First-principles data

Within r2SCAN meta-GGA, tetragonal Ga4CO4 in I-4 (remark: without LO-TO splitting) is found to have a highest zone-center phonon of 777 cm⁻¹.
Within GGA-PBEsol, Y2PdAg in P4/mmm (remark: without LO-TO splitting) is found to have a highest zone-center phonon of 176 cm⁻¹.
MgCdZn2S4 in I-42m (+0.75% uniaxial strain along [110]) was studied in r2SCAN meta-GGA (remark: without LO-TO splitting), where its highest zone-center phonon equals 370 cm⁻¹.
cubic MnZr3O in Pm-3m (uniaxially strained by -3% along [110]) was studied in HSE06 hybrid DFT (remark: without LO-TO splitting), where its highest zone-center phonon equals 544 cm⁻¹.
KSrHgSb in F-43m was studied in GGA-PBEsol (remark: without LO-TO splitting), where its highest zone-center phonon equals 139 cm⁻¹.
Within r2SCAN+D4, zinc-blende ZnS in F-43m (remark: without LO-TO splitting) is found to have a highest zone-center phonon of 279 cm⁻¹. In the lab, it shows a highest zone-centre phonon of 277 cm⁻¹ (Raman scattering at room temperature).
Within r2SCAN meta-GGA, orthorhombic ordered InTe0.5S0.5 in Pmn2_1 (uniaxially strained by +2% along [001]) (remark: without LO-TO splitting) is found to have a highest zone-center phonon of 296 cm⁻¹.
Within HSE06 hybrid DFT, C15 Ni2La (remark: without LO-TO splitting) is found to have a highest zone-center phonon of 221 cm⁻¹.
Within GGA-PBEsol, monoclinic Cu3InS2 in C2/m (remark: without LO-TO splitting) is found to have a highest zone-center phonon of 331 cm⁻¹.
Within WC, monoclinic HgCu2SiSSe3 in Cm (remark: without LO-TO splitting) is found to have a highest zone-center phonon of 465 cm⁻¹.
Within PET-OMat-S (machine-learned potential), monoclinic Pb3Sn3S2Se4 in C2 ((010) plane strained biaxially by +0.5%) (remark: without LO-TO splitting) is found to have a highest zone-center phonon of 180 cm⁻¹.
Within vdW-DF3-opt2, tetragonal ordered K2Te0.5Se0.5 in P4/mmm (remark: without LO-TO splitting) is found to have a highest zone-center phonon of 148 cm⁻¹.
Within HSE06 hybrid DFT, tetragonal CrVMoTaC2 in P4mm (remark: without LO-TO splitting) is found to have a highest zone-center phonon of 727 cm⁻¹.
Within GGA-PBEsol, orthorhombic AuCo2Fe2Ti in Imm2 ((001) plane strained biaxially by -1%) (remark: doubtful; without LO-TO splitting) is found to have a highest zone-center phonon of 369 cm⁻¹.
monoclinic TaCaBa2O6 in C2/m was studied in MACE-MPA-0 (machine-learned potential) (remark: without LO-TO splitting), where its highest zone-center phonon equals 713 cm⁻¹.
Within GGA-PBEsol, monoclinic Pb6S2SeTe3 in C2/m (remark: without LO-TO splitting) is found to have a highest zone-center phonon of 159 cm⁻¹.
hexagonal dimanganese nitride (Mn2N) in P6_3/mmc ((0001) plane strained biaxially by +1.2%) was studied in HSE06 hybrid DFT (remark: without LO-TO splitting), where its highest zone-center phonon equals 625 cm⁻¹.
Within GGA-PBEsol, tetragonal ordered Mg0.5Zn0.5Te in P-4m2 (uniaxially strained by -1.2% along [001]) (remark: without LO-TO splitting) is found to have a highest zone-center phonon of 274 cm⁻¹.
Within GGA-PBEsol, rhombohedral manganese(II) metasilicate (MnSiO3) in R-3 ((0001) plane strained biaxially by +1.6%) (remark: without LO-TO splitting) is found to have a highest zone-center phonon of 746 cm⁻¹.
Within HSE06 hybrid DFT, rhombohedral LiLaSTe in R-3m (remark: without LO-TO splitting) is found to have a highest zone-center phonon of 313 cm⁻¹.
tetragonal Hg2GeTe4 in I-4 (sheared by +1.12% between the [001] and [100] axes) was studied in HSE06 hybrid DFT (remark: without LO-TO splitting), where its highest zone-center phonon equals 238 cm⁻¹.
Within r2SCAN meta-GGA, trigonal Cr6N in P-31m (lattice parameters set to Cr6O values) (remark: without LO-TO splitting) is found to have a highest zone-center phonon of 661 cm⁻¹.
Within HSE12, cubic Ni6BSn2 in Fm-3m (remark: without LO-TO splitting) is found to have a highest zone-center phonon of 631 cm⁻¹.
orthorhombic AgTi in Pmma was studied in SevenNet-l3i5 (machine-learned potential) (remark: without LO-TO splitting), where its highest zone-center phonon equals 204 cm⁻¹.
Within r2SCAN meta-GGA, Mn3GaN in Pm-3m (remark: without LO-TO splitting) is found to have a highest zone-center phonon of 621 cm⁻¹.
Within GGA-PBEsol, tetragonal AlCuV in I4mm (remark: without LO-TO splitting) is found to have a highest zone-center phonon of 331 cm⁻¹.
Within PET-OMAD-S+D3(BJ) (machine-learned potential), monoclinic ordered Sn0.5Ge0.5Se2 in C2/m ((100) plane strained biaxially by -1.5%) (remark: without LO-TO splitting) is found to have a highest zone-center phonon of 259 cm⁻¹.
tetragonal BiCuAg in I4mm (lattice parameters set to AgCuIn values) was studied in PET-OMAD-S (machine-learned potential) (remark: without LO-TO splitting), where its highest zone-center phonon equals 182 cm⁻¹.
Within GGA-PBEsol, 2H delafossite CuYO2 (remark: without LO-TO splitting) is found to have a highest zone-center phonon of 730 cm⁻¹.
orthorhombic ordered Ga0.6Al0.4As in Imm2 was studied in GGA-PBEsol (remark: without LO-TO splitting), where its highest zone-center phonon equals 359 cm⁻¹.
rock-salt scandium monosulphide was studied in DFT-LDA (remark: without LO-TO splitting), where its highest zone-center phonon equals 341 cm⁻¹.
Within vdW-DF-C09, 1T-palladium diselenide (P = 4 GPa) (remark: without LO-TO splitting) is found to have a highest zone-center phonon of 233 cm⁻¹. Experimentally, PdSe2 (orthorhombic puckered pentagonal layered, Pbca) at ambient pressure has a highest zone-centre phonon of 271.5 cm⁻¹ (300 K, Raman).